Calculated properties

| Crystal | Space group | Case | Method | Result | experiment |
|---|---|---|---|---|---|
| SrSnO3 | Imma | +1.2% uniaxial strain along [010] | hybrid DFT (HSE06) | a-axis lattice constant 5.705 Å; b 8.147 Å; lattice parameter c 5.738 Å; calculated density 6.335 g/cc; mean distance to the closest neighbouring atom 2.147 Å; distance from tin to the closest atom in its first coordination shell 2.049 Å | unstrained SrSnO3 (perovskite, Pnma): density 6.434 g/cm³ (from unit-cell volume) |
| Be1 Hg4 S2 Se3 | Imm2 | - | DFT (r2SCAN) | a-axis lattice constant 4.058 Å; b 4.101 Å; lattice parameter c 30.50 Å; calculated density 7.279 g/cc; mean distance to the closest neighbouring atom 2.513 Å; distance from sulfur to the closest atom in its first coordination shell 2.253 Å | - |
| Ag5 Li3 | P4/mmm | +1% biaxial strain in the (110) plane | DFT (r2SCAN) | a-axis lattice constant 2.893 Å; lattice parameter c 16.90 Å; calculated density 6.577 g/cc; mean distance to the closest neighbouring atom 2.829 Å; distance from silver to the closest atom in its first coordination shell 2.764 Å; maximum distance from Ag to its first-shell neighbors 2.936 Å | - |
| Ga4Si2TeSe | I-4 | at 1 GPa | hybrid DFT (HSE06) | a-axis lattice constant 5.773 Å; lattice parameter c 11.61 Å; calculated density 4.650 g/cc; mean distance to the closest neighbouring atom 2.445 Å; distance from silicon to the closest atom in its first coordination shell 2.379 Å; maximum distance from Si to its first-shell neighbors 2.398 Å | - |
| MgAl2GeO6 | P-3m1 | -1.6% biaxial strain in the (0001) plane | HSE06+D3 | a-axis lattice constant 2.901 Å; lattice parameter c 14.16 Å; calculated density 3.970 g/cc; mean distance to the closest neighbouring atom 1.808 Å; distance from aluminum to the closest atom in its first coordination shell 1.683 Å; maximum distance from Al to its first-shell neighbors 1.785 Å | - |
| C5H13Cl3N2Zn | P21 | at 4 GPa | HSE06+D3 | a-axis lattice constant 6.356 Å; b 7.654 Å; lattice parameter c 9.343 Å; calculated density 2.059 g/cc; mean distance to the closest neighbouring atom 1.241 Å; distance from nitrogen to the closest atom in its first coordination shell 1.021 Å | C5H13Cl3N2Zn (P21): a = 7.038, b = 8.117, c = 9.754 Å (293 K, X-ray diffraction, on the paper's own axes) |
| Fe6 Ga1 Ta1 | P4/mmm | -3% uniaxial strain along [001] | DFT (PBEsol) | a-axis lattice constant 3.594 Å; lattice parameter c 7.364 Å; calculated density 10.23 g/cc; mean distance to the closest neighbouring atom 2.516 Å; distance from tantalum to the closest atom in its first coordination shell 2.541 Å; maximum distance from Ta to its first-shell neighbors 2.639 Å | - |
| B2 C1 Ni2 U1 | I4/mmm | +2.25% uniaxial strain along [110] | DFT (PBEsol) | a-axis lattice constant 3.482 Å; lattice parameter c 10.36 Å; calculated density 10.29 g/cc; mean distance to the closest neighbouring atom 1.842 Å; distance from nickel to the closest atom in its first coordination shell 2.051 Å; maximum distance from Ni to its first-shell neighbors 2.051 Å | - |